Calculated properties

Calculations on NbO2 [Fm-3m] with GGA-PBEsol yield an atomic volume of 10.1 Å3/atom. As measured, NbO2 (I41/a) has a volume of 11.72 Å³/atom (diffraction). Calculations on tetragonal Ca2MgHgBi4 [I-4m2, no. 119] with r²SCAN yield an atomic volume of 29.5 Å3/atom. With HSE06, we obtain for cubic TiIrCu4 [F-43m, no. 216] a bulk modulus B_0 of 185 GPa. With GGA-PBEsol, we obtain for cubic NbRh4Al [F-43m, no. 216] an atomic volume of 15.0 Å3/atom. Calculations on tetragonal TiCo2Al [P4/mmm, no. 123] (in the unit cell of TiRu2Al) with optB88-vdW yield a total magnetic moment per atom of 0.28 μB per atom. Experiment gives unstrained TiCo2Al (Fm-3m) a saturation moment per atom of 0.1875 μB (5 K, SQUID magnetometry). Calculations on Ru5Mn3 [I4/mmm] with MACE-MPA-0 (machine-learned potential) (remark: not the ground state) yield a shear modulus (VRH average) of 121.7 GPa, a VRH-averaged elastic modulus E of 305.2 GPa, an elastic stiffness coefficient c11 of 317.4 GPa, an elastic stiffness coefficient c12 of 118.2 GPa, an elastic stiffness coefficient c13 of 166.8 GPa and an elastic stiffness coefficient c33 of 330.5 GPa. With HSE06, we obtain for orthorhombic ordered Mg0.5Cd0.5Te [Amm2, no. 38] a calculated energy band gap of 2.18 eV. With GGA-PBEsol, we obtain for tetragonal FePd3Ni4 [I4/mmm, no. 139] a total magnetic moment per atom of 0.81 μB per atom. With vdW-DF-C09, we obtain for H2MnO2 [C2/m] (-1% biaxial strain in the (001) plane) an atomic volume of 8.1 Å3/atom. Experiment gives unstrained H2MnO2 (P-3m1) a volume of 8.20 Å³/atom (300 K, diffraction). With PET-MAD-S 1.6 (machine-learned potential), we obtain for orthorhombic Ni2In [Pnma, no. 62] (+1.5% strain along [001], no Poisson relaxation) a strain energy per atom of 2.111 meV atom⁻¹ and an axial stress under uniaxial loading (tensile positive) of 3.248 GPa. Calculations on monoclinic Tl3Bi3Te5Se [Cm, no. 8] with PET-OMAD-S (machine-learned potential) yield a lowest zone-center optical phonon frequency (negative if imaginary) of 26.24 cm⁻¹. With GGA-PBEsol, we obtain for rhombohedral SrLa2ZrO6 [R-3, no. 148] an atomic volume of 15.8 Å3/atom. Calculations on tetragonal UPS [I4/mmm, no. 139] with HSE06 yield a mean density of states in a window of roughly ±0.2 eV centred on E_F of 0.297 states/eV per atom, an electron spin polarization in an energy window around E_F of 20.05 % and a largest single-site spin moment (m_max) of 1.833 Bohr magnetons. When UPS (ZrSiS type, P4/nmm) is measured, the ordered moment is 1.6 μB (for U). With GGA-PBEsol, we obtain for CdHg3MgSe5 [Imm2] (at 1.5 GPa) (remark: doubtful: the gap is so narrow that the bands may be crossed or inverted) a calculated minimum vertical band gap of 0.073 eV. Calculations on hexagonal BaPdAs [P-6m2, no. 187] with GGA-PBEsol yield a bulk modulus B_0 of 68 GPa. Calculations on trigonal Hf6NO [P-3, no. 147] with AM05 yield a mean density of states in a window of roughly ±0.4 eV centred on E_F of 0.553 states/eV per atom.